| Crystal | Space group | System | observed | Method | Remark | Result |
|---|---|---|---|---|---|---|
| Y3GeN2 | P6_3/mmc | - | - | r²SCAN+rVV10 | - | shear modulus μ 84 GPa; E 206 GPa |
| Ca2CrWO6 | P21/c | (11-3) surface | - | r²SCAN | - | workfunction 3.76 eV |
| Ba3Hg2O | Cmcm | - | - | r²SCAN+rVV10 | - | elongation ratio of the Wulff shape 1.09; flatness of the equilibrium crystal shape 1.03; Wulff-averaged surface energy 0.52 J/m2; ΔEf (5 nm particle) -1.133 eV/atom; particle sphericity from the Wulff construction 0.96 |
| RhPd5 | P-3m1 | - | - | r²SCAN+rVV10 | - | Wulff-averaged surface energy 2.03 J/m2; flatness of the equilibrium crystal shape 1.04; elongation ratio of the Wulff shape 1; particle sphericity from the Wulff construction 0.93; ΔEf (5 nm particle) 0.263 eV/atom |
| Li2Sn2S3 | C2/m | - | - | r²SCAN+rVV10 | - | crystallographic density Dx 3.87 g/cm3; energy above the convex hull of competing phases 45 meV atom⁻¹; crystal binding energy relative to isolated atoms 3.67 eV/atom |
| Ca3Ni3Ga8(010) slab | Immm | no spin | - | r²SCAN | - | surface formation energy 1.11 J/m2 |
| Y2MgGe2(100) slab | P4/mbm | - | - | r²SCAN | - | surface formation energy 1.26 J/m2 |
| CuNb2Te4 | Pm | - | - | r²SCAN+rVV10 | - | shear modulus μ 34 GPa; E 86 GPa |
| Al2SnO5 | C2/c | - | - | r²SCAN+rVV10 | - | self-trapped hole (STH) binding energy 0.84 eV; self-trapped hole (STH) level above Ev 2.26 eV |
| C11b TaNi2 | - | - | volume 13.11 Å³/atom (diffraction) | r²SCAN | - | cell volume per atom 12.9 A^3/atom |
| Ti2ON2 | P1 | - | - | r²SCAN | no self-trapped carrier was found | self-trapped hole (STH) binding energy 0.00 eV |
| Nb3Rh | Pm-3n | - | volume 16.73 Å³/atom (diffraction) | r²SCAN | - | cell volume per atom 17.1 A^3/atom |
| MgZnSnO4 | Imma | V_O^{×}, O-rich | - | r²SCAN | - | defect formation energy 4.74 eV |
| Cu11In9(102) slab | P2/m | - | - | r²SCAN | - | surface formation energy 1.06 J/m2 |
| Sr2Si5N8 | Cc | - | - | the study of doping limits (r²SCAN, against HSE06's band edges) | - | n-type doping limit below the CBM 0.44 eV; lowest Fermi level attainable by p-type doping, referenced to the VBM 0.35 eV |
| Sc2RuIn | P4/mmm | - | - | GGA-PBEsol | - | total magnetic moment per atom 0.00 μB/atom |
| Zr2CuGa3(20-1) slab | Cm | - | - | r²SCAN | - | surface formation energy 1.64 J/m2 |
| Ca6ZrO8 | Fm-3m | - | - | r²SCAN | - | bulk modulus K 108 GPa |
| SrCu2GeS4 | I-42m | - | - | r²SCAN+rVV10 | - | shear modulus μ 22 GPa; E 59 GPa |
| Cd2Si2AsP3 | C2 | - | - | the study of doping limits (r²SCAN, against HSE06's band edges) | - | n-type doping limit below the CBM 0.011 eV; lowest Fermi level attainable by p-type doping, referenced to the VBM -0.04 eV |
| Mg3In2Se6 | R-3m | - | - | r²SCANh | - | theoretical lowest direct bandgap 1.71 eV; crystallographic density Dx 4.68 g/cm3; energy above the convex hull of competing phases 16 meV atom⁻¹ |
| Ba2NiUO6 | Fm-3m | Mg_i | - | r²SCAN+U | - | relaxation volume of one Mg interstitial 22.4 Å3; change in total magnetization of the cell upon insertion of one Mg atom 0.00 Bohr magnetons |
| Cs16Ag7Nd8NiBr48 | I4/mmm | - | - | HSEsol | - | crystallographic density Dx 4.60 g/cm3; energy above the convex hull of competing phases 34 meV atom⁻¹ |
| MgCd3S4 | P-43m | Cu_Cd | - | the study of a defect (r²SCAN+rVV10, along one configuration coordinate) | - | FWHM of the defect emission band at 300 K 0.27 eV; total Huang-Rhys (HR) factor of the defect centre 8.7 |
| YZrGe | P4/nmm | - | - | r²SCAN+rVV10 | - | crystallographic density Dx 6.09 g/cm3; energy above the convex hull of competing phases 13 meV atom⁻¹; crystal binding energy relative to isolated atoms 5.62 eV/atom; N(EF) 0.68 per eV per atom |
| V8GaC4 | C2/m | - | - | DFT-LDA | - | total magnetic moment per atom 0.00 μB/atom |
| Nb2VC2 | R-3m | - | - | r²SCAN | - | heat of formation -0.56 eV/atom |
| CdSiF6 | R-3 | - | - | r²SCAN | - | shear modulus μ 24 GPa; E 55 GPa |
| Cu2CdSnSeS3 | Cm | - | - | r²SCAN | - | clamped-ion permittivity ε∞ computed with the r2SCAN functional 10.81 |
| Cu2CdSnSe2S2 | C2 | - | - | r²SCAN with spin-orbit coupling | - | r2SCAN+SOC band gap 0.14 eV |
| YCuSi | P63/mmc | - | - | r²SCAN | - | root mean square Fermi velocity 3.62 10⁵ m/s; Drude plasma frequency for E ∥ a 3.16 eV; plasma frequency ωp along b 3.16 eV; c-axis plasma energy ħω_p 2.12 eV |
| Zr3TiO8 | I-42m | - | - | r²SCAN+rVV10 | - | total magnetic moment per atom 0.00 μB/atom |